Formula  Symmetry  System  experiment  Theory  Result
CoFePdNi  P2/m  -  -  PBEsol  Hill-averaged Poisson ratio 0.292; longitudinal sound speed in the polycrystalline material 5.980 km/s; transverse wave speed cT in a polycrystalline solid 3.243 km/s; elastic Debye temperature θD 472.3 K
NbVO₅  P4/nmm  ε_[001] = -1%, uniaxial  -  PBEsol  V/N 13.2 Å³ per atom
Pb₂SnHg₂Se₅  I4mm  -  -  PBEsol  V/N 25.8 Å³ per atom
TiCoCuZn  F4̄3m  -  -  HSEsol  minimum optical phonon frequency ω_min at the Γ point (imaginary modes negative) 182.4 1/cm
Pt₃PdGe₄  Pm  at the lattice parameters of Pt₃NiGe₄  -  r2SCAN  near-Fermi-level density of states (DOS, window half-width ≈ 0.2 eV) 0.239 states/eV per atom; Hill-averaged shear modulus GH 71.16 GPa; E_Hill 189.9 GPa; Hill-averaged Poisson ratio 0.334; longitudinal sound speed in the polycrystalline material 4.689 km/s; transverse wave speed cT in a polycrystalline solid 2.340 km/s
Ni₆BBi₂  Fm3̄m  uniaxially strained by +1% along [110], zero transverse strain  -  r2SCAN  near-Fermi-level density of states (DOS, window half-width ≈ 0.2 eV) 0.800 states/eV per atom; energy relative to the unstrained structure 0.600 meV/atom; uniaxial stress (tension positive) 1.637 GPa
RaSr2PdO5  Immm  -1.6% uniaxial strain along [010]  -  PBEsol  V/N 15.2 Å³ per atom
Cd₃Mg₃S₂Se₄  P3m1  -  -  SevenNet-0 (machine-learned potential)  ΔEf -0.96 eV/atom
Ni₂CoIn₂  P3m1  -  -  LDA  magnetization M 0.25 μ_B/atom
Ni7Ge  P-6m2  +3.6% biaxial strain in the (0001) plane  -  r2SCAN-L  magnetization M 0.37 μ_B/atom
Sr₂ZrPt₃Sb₄  P4̄m2  biaxially strained by +1.2% in the (001) plane  -  r2SCAN  V/N 24.6 Å³ per atom
C₄H₄FN₃O  P2₁/c  under an applied pressure of 6 GPa  C4H4FN3O (P21/c) at ambient pressure: volume 9.46 Å³/atom (150 K, diffraction)  r2SCAN+D3(BJ)  V/N 7.5 Å³ per atom
Pt₉AuSn₂  P4/mmm  -  -  r2SCAN  near-Fermi-level density of states (DOS, window half-width ≈ 0.4 eV) 0.754 states/eV per atom
Au₄MnS₄  I4̄2m  -  -  PBEsol  ΔEf 0.06 eV/atom
PtNi₆Cu  P4/mmm  -  -  LDA  magnetization M 0.43 μ_B/atom
Be₃Zn₃S₄Te₂  P3m1  biaxially strained by +1.5% in the (0001) plane  -  r2SCANh  theoretical lowest direct bandgap 2.410 eV